Calculated properties

compound & space group & functional & remark & formation energy per atom [eV atom⁻¹] & measured \\
\hline
GdC2 & I4/mmm & BEEF-vdW, with its ensemble's spread & - & -0.25 & formation enthalpy = -25 kcal/mol (298 K) \\
pyrite-type platinum diantimonide & Pa-3 & hybrid DFT (HSE06) & - & -0.61 & formation enthalpy = -161 kJ/mol, or -0.556 eV per atom (at 298 K, by direct synthesis calorimetry) \\
Na2Zn3(SeO3)4 & C2/c & vdW-DF2 & - & -1.33 & - \\
C15 LaRu2 & Fd-3m & vdW-DF2 & - & -0.22 & - \\
Lu5Si3 & P63/mcm & DFT (PBEsol) & - & -0.74 & - \\
η-Ti4Ni2O & - & DFT (LDA) & - & -1.21 & - \\
TlCr5Se8 & C2/m & r2SCAN0 & - & -0.96 & - \\
praseodymium aluminate & R-3c & vdW-DF2 & - & -3.56 & - \\
brannerite-type magnesium metavanadate & C2/m & revPBE & it relaxed far from the starting structure & -2.38 & formation enthalpy = -526.19 kcal/mol (298 K) \\
trinickel boride & Pnma & r2SCAN+D4 & - & -0.26 & formation enthalpy = -88.9 kJ/mol (orthorhombic, 298 K) \\
cesium hydroxide & Cmc21 & vdW-DF3-opt2 & - & -1.42 & CsOH (Cmcm): formation enthalpy = -1.441 eV/atom (298 K) \\
neodymium dititanate & P21 & HSEsol & - & -3.54 & - \\